crystal; symmetry; case; lab value; method; remark; result
PbO2; I41/amd; -1.5% biaxial strain in the (100) plane; unstrained PbO2 (P42/mnm): volume 13.87 Å³/atom (diffraction); PET-MAD-S 1.6 (machine-learned potential); -; volume 16 Å³/atom
Sc6AlN7; Immm; +1.6% biaxial strain in the (001) plane, other dimensions held; -; HSE; -; "calculated smallest direct gap 1.519 eV; mean in-plane stress, positive in tension 8.372 GPa"
monoclinic Ca2WSe5; C2; -; -; r²SCAN; without LO-TO splitting; highest zone-center phonon 310 cm-1
Cs4H4TeS3; Cm; -; -; PBE0; -; calculated smallest direct gap 3.090 eV
CaIrSn; P4/nmm; -; -; r2SCAN+SOC; -; volume 23 Å³/atom
Ga2AlBSb4; P3m1; +1% biaxial strain in the (0001) plane; -; GGA-PBEsol; without LO-TO splitting; highest zone-center phonon 516 cm-1
Cd2Hg2SeS2Te; Pm; +2% uniaxial strain along [010]; -; r²SCAN; without LO-TO splitting; highest zone-center phonon 256 cm-1
trigonal MgZn2SeTe2; P3m1; -; -; GGA-PBEsol; -; formation energy -0.6 eV/atom
orthorhombic ZrAuIn; Cmcm; -; -; HSE; doubtful: it includes the strain energy of another functional's geometry; formation energy -0.5 eV/atom
tetragonal HfTiAg; P4/nmm; -; -; r²SCAN; -; formation energy 0.0 eV/atom
orthorhombic Cs2SiAsP; Ima2; -; -; PBEsol+D3(BJ); -; volume 31 Å³/atom
orthorhombic TiMo2Ni9; Fmmm; -; -; PET-OMat-S (machine-learned potential); -; "shear modulus (Hill average) 87.41 GPa; Young's modulus (Hill average) 230.4 GPa; Poisson's ratio (Hill average) 0.318; longitudinal speed of sound in a polycrystal 6.027 km/s; transverse speed of sound in a polycrystal 3.114 km/s; elastic Debye temperature 456.1 K"
tetragonal ordered Ta0.75Nb0.25Rh; I4/mmm; -; -; PET-OMat-S (machine-learned potential); -; "elastic constant C44 98.93 GPa; Poisson's ratio (Hill average) 0.360; longitudinal speed of sound in a polycrystal 4.806 km/s; transverse speed of sound in a polycrystal 2.249 km/s; elastic Debye temperature 299.5 K"
Mn2AlB2 MAB phase; Cmmm; -1% strain applied along the [100] axis; unstrained Mn2AlB2 (Cmmm): band gap 0 eV (metallic, no gap); DFT-LDA; -; calculated band gap 0.0 eV
tetragonal Cs2Li2SeTe; P4mm; -; -; r²SCAN; -; volume 32 Å³/atom
orthorhombic ordered AlP0.6As0.4; Imm2; -; -; PET-OMAD-S (machine-learned potential); -; formation energy -0.5 eV/atom
monoclinic ordered NbAs0.25P0.75; C2; -; -; HSE12s; without LO-TO splitting; highest zone-center phonon 409 cm-1
tetragonal Ti2ZrAl5; I4/mmm; -; -; DFT-LDA; -; volume 16 Å³/atom
orthorhombic Hf6Sc2In; Immm; -; -; DFT-LDA; -; density of states within about 0.4 eV of the Fermi level 1.194 states/eV per atom
monoclinic BiRhCl6; C2; using the BiRhBr6 cell parameters; -; HSE06+D3(BJ); -; calculated smallest direct gap 2.946 eV
B2 CoHf; Pm-3m; -; -; GGA-PBEsol; not the ground state; "density of states within about 0.2 eV of the Fermi level 1.083 states/eV per atom; mean Fermi velocity 3.849 10⁵ m/s; spin polarisation near the Fermi level -13.86 %; largest spin moment on one atom 0.468 μB"
tetragonal ScSb2O4Cl; P4/mmm; -; -; r²SCAN; -; hole mass (harmonic mean over directions) 0.739 m_e
tetragonal CaRh2GaSi; I4mm; -; -; DFT-LDA; -; density of states within about 0.2 eV of the Fermi level 0.407 states/eV per atom
cubic Ca3AlO; Pm-3m; -; -; HSE; -; density of states within about 0.2 eV of the Fermi level 0.511 states/eV per atom